DFT results

With PBEsol, we obtain for cubic rocksalt (B1) AlN with zinc and silicon substituting 16.7% and 16.7% of the cations, respectively (zero stress, one Al32Zn8Si8N48 special quasirandom structure (SQS)) (remark: not checked against measurements) an a lattice parameter of 4.065 Å. Calculations on zb-AlN:Hf with Hf on 6.25% of cation sites and compensating cation vacancies on 2.08% (zero stress, one Al44Hf3N48 special quasirandom structure (SQS)) with LDA (remark: not checked against measurements) yield an a lattice parameter of 4.380 Å. Calculations on MoAl5 [R-3c, #167] with RPBE yield a unit-cell parameter a of 4.980 Å and a lattice constant c of 26.4585 Å. In experiments on MoAl5 (R-3c), a = 4.951, c = 26.23 Å (diffraction). With PBEsol, we obtain for Ruddlesden-Popper Ba3Hf2O7 ((001) film at 0% biaxial strain, space group I4/mmm, the ideal Ruddlesden-Popper cell's axes a ≤ b) (remark: not checked against measurements) a unit cell parameter a of 4.156 Å, a unit-cell dimension b of 4.156 Å, a lattice constant c of 21.627 Å, a formula unit volume Vfu of 186.81 Å³ and a mean metal–anion–metal bridging angle between octahedra of 178.9 °. Calculations on zb-Al0.75Sc0.25N:Zr with Zr on 18.8% of cation sites and compensating cation vacancies on 6.25% (zero stress, one Al24Sc12Zr9N48 special quasirandom structure (SQS)) with r²SCAN+rVV10 (remark: not checked against measurements) yield an a lattice parameter of 4.609 Å. With r2SCAN, we obtain for Lu5Pt3 [P63/mcm] a unit-cell parameter a of 8.274 Å and a lattice constant c of 5.949 Å. Calculations on GeTe [R3m, #160] (polar rhombohedral structure) with RPBE yield a unit-cell parameter a of 4.261 Å and a lattice constant c of 11.350 Å. Calculations on polar orthorhombic ZrO2 (space group 29) with a cation-site Ce fraction of 12.5% ((111) film, in-plane biaxial strain +2%, a single quasi-random Zr28Ce4O64 configuration) with r2SCAN (remark: not checked against measurements) yield an a lattice parameter of 5.369 Å, a cell length b of 5.167 Å and a c of 5.188 Å. Calculations on wurtzite AlN co-doped with Sr (8.33% of cation sites) and Ge (8.33% of cation sites) (zero stress, one Al40Sr4Ge4N48 special quasirandom structure (SQS)) with r2SCAN (remark: not checked against measurements) yield an a lattice parameter of 3.176 Å and a c of 5.108 Å. Calculations on Gd-substituted AlN in the zinc blende structure, with a Gd cation site fraction of 25% (zero stress, one Al36Gd12N48 special quasirandom structure (SQS)) with PBEsol (remark: not checked against measurements) yield an a lattice parameter of 4.599 Å. With r2SCAN, we obtain for ThCr2Si2-type Co2ScSi2 a unit-cell parameter a of 3.7463 Å and a lattice constant c of 9.5402 Å. With r²SCAN+rVV10, we obtain for polar orthorhombic (Pca21) HfO2 with Sc on 6.25% of the cation sites and compensating vacancies on 1.56% of the O sites ((111) film at 0% biaxial strain, one quasi-random Hf30Sc2O63 cell) (remark: not checked against measurements) an a lattice parameter of 5.221 Å, a cell length b of 5.015 Å and a c of 5.063 Å. With r²SCAN+rVV10, we obtain for wurtzite-structure AlN with 45.8% of its cation sites occupied by Sc (zero stress, one Al26Sc22N48 special quasirandom structure (SQS)) an a lattice parameter of 3.341 Å and a c of 4.919 Å. Calculations on rock salt AlN with B on 8.33% of the cation sites and Lu on 8.33% of the cation sites (stress-free, one quasi-random Al40B4Lu4N48 cell) with r²SCAN+rVV10 (remark: not checked against measurements) yield an a lattice parameter of 4.127 Å. Calculations on Sc-substituted GaN in the layered hexagonal phase, kept flat, with Sc at 41.7% cation-site occupancy (in-plane lattice fixed to that of wurtzite (0001) at +1% biaxial strain, one Ga28Sc20N48 special quasirandom structure) with r2SCAN (remark: not checked against measurements) yield an a lattice parameter of 3.371 Å and a c of 4.742 Å. Calculations on Y-substituted Ga0.75Sc0.25N in the zinc blende structure, with an Y cation site fraction of 16.7% (zero stress, one Ga28Sc12Y8N48 special quasirandom structure (SQS)) with r²SCAN+rVV10 (remark: not checked against measurements) yield an a lattice parameter of 4.707 Å. With LDA, we obtain for Pca2₁ ZrO2 with 3.12% Pb on cation sites, compensated by vacancies on 1.56% of O sites (zero stress, one Zr31PbO63 special quasirandom structure (SQS)) (remark: not checked against measurements) an a lattice parameter of 5.228 Å, a cell length b of 5.012 Å and a c of 5.048 Å. Calculations on layer-ordered In-substituted AlN (layered hexagonal, no buckling allowed, 8.33 cation% In in total, all in alternate basal planes) (Al44In4N48 periodic cell, no epitaxial constraint, relaxed lattice) with r²SCAN+rVV10 (remark: not checked against measurements) yield an a lattice parameter of 3.324 Å and a c of 4.235 Å. Calculations on polar orthorhombic (Pca21) ZrO2 with Ba on 6.25% of the cation sites and compensating vacancies on 3.12% of the O sites ((001) film at +2% biaxial strain, one quasi-random Zr30Ba2O62 cell) with r2SCAN (remark: not checked against measurements) yield an a lattice parameter of 5.438 Å, a cell length b of 5.173 Å and a c of 5.109 Å. With LDA, we obtain for wurtzite-structure GaN with 4.17% of its cation sites occupied by Nd (zero stress, one Ga46Nd2N48 special quasirandom structure (SQS)) (remark: not checked against measurements) an a lattice parameter of 3.182 Å and a c of 5.175 Å. Calculations on Al [Fm-3m, #225] with RPBE yield a unit-cell parameter a of 4.062 Å. In the lab, Al (Fm-3m) shows a = 4.05 Å. With PBEsol, we obtain for polar orthorhombic (Pca21) ZrO2 with Mg on 3.12% of the cation sites and compensating vacancies on 1.56% of the O sites ((001) film at -2% biaxial strain, one quasi-random Zr31MgO63 cell) (remark: not checked against measurements) an a lattice parameter of 5.143 Å, a cell length b of 4.948 Å and a c of 5.151 Å. Calculations on perovskite SrTiO3 with 4 Ba for Sr in 8 formula units (one quasi-random cell, (001) film clamped to the lattice of SrVO3, space group P42mc, pseudocubic axes a ≤ b) with r²SCAN+rVV10 (remark: not checked against measurements; for one orientation of the dopants) yield a unit cell parameter a of 3.818 Å, a unit-cell dimension b of 3.818 Å, a lattice constant c of 4.192 Å, a formula unit volume Vfu of 61.12 Å³ and a mean metal–anion–metal bridging angle between octahedra of 168.6 °. Calculations on polar orthorhombic (Pca21) HfO2 with Sn on 3.12% of the cation sites and uncompensated vacancies on 1.56% of the O sites (stress-free, one quasi-random Hf31SnO63 cell) with LDA (remark: not checked against measurements) yield an a lattice parameter of 5.191 Å, a cell length b of 4.969 Å and a c of 5.008 Å. With r2SCAN, we obtain for NaCl-type ZnO with Mg substituting 4.17% of the cations (zero stress, one Zn46Mg2O48 special quasirandom structure (SQS)) (remark: not checked against measurements) an a lattice parameter of 4.264 Å. With LDA, we obtain for a rutile cell of 8 TiO2 formula units in which zirconium replaces 1 of the titanium atoms ((001) film biaxially strained by +2%, C2 structure, indexed on the parent rutile cell with a ≤ b) (remark: not checked against measurements) a unit cell parameter a of 4.681 Å, a unit-cell dimension b of 4.681 Å, a lattice constant c of 2.928 Å, a formula unit volume Vfu of 32.07 Å³ and a largest deviation of α, β or γ from 90° of 0.5 °. With r2SCAN, we obtain for NbBe3 [R-3m] a hexagonal lattice constant a of 4.563 Å and a c (hexagonal axes) of 20.998 Å. Calculations on a (001) rs-MgO/rs-BeO SL (7:1 cation-layer sequence, relaxed to zero stress, P21, apc ≤ bpc) with PBEsol (remark: not checked against measurements; functionals give different space groups) yield a unit cell parameter a of 4.220 Å, a unit-cell dimension b of 4.225 Å, a lattice constant c of 4.118 Å, a formula unit volume Vfu of 18.35 Å³ and a largest deviation of α, β or γ from 90° of 0.4 °. Calculations on Ge-doped polar orthorhombic (Pca2_1) ZrO2 with Ge on 3.12% of the cation sites and uncompensated vacancies on 3.12% of the O sites (zero stress, one Zr31GeO62 special quasirandom structure (SQS)) with LDA (remark: not checked against measurements) yield an a lattice parameter of 5.219 Å, a cell length b of 5.010 Å and a c of 5.039 Å. Calculations on Pca2₁ Hf0.5Zr0.5O2 with 6.25% Gd on cation sites, compensated by vacancies on 1.56% of O sites ((001) film, in-plane biaxial strain -3%, a single quasi-random Hf15Zr15Gd2O63 configuration) with LDA (remark: not checked against measurements) yield an a lattice parameter of 5.056 Å, a cell length b of 4.865 Å and a c of 5.160 Å. Calculations on rutile TiO2 with 2 Al_Ti and 1 V_O per 8-f.u. cell (lowest arrangement found, (101) film at 0% biaxial strain, space group Cm, the ideal rutile cell's axes) with PBEsol (remark: not checked against measurements) yield a unit cell parameter a of 4.549 Å, a unit-cell dimension b of 4.549 Å, a lattice constant c of 2.948 Å, a formula unit volume Vfu of 30.48 Å³ and a largest deviation of α, β or γ from 90° of 1.9 °. Calculations on rock salt AlN with Mg on 2.08% of the cation sites and O on 2.08% of the anion sites (stress-free, one quasi-random Al47MgN47O cell) with r²SCAN+rVV10 (remark: not checked against measurements) yield an a lattice parameter of 4.039 Å.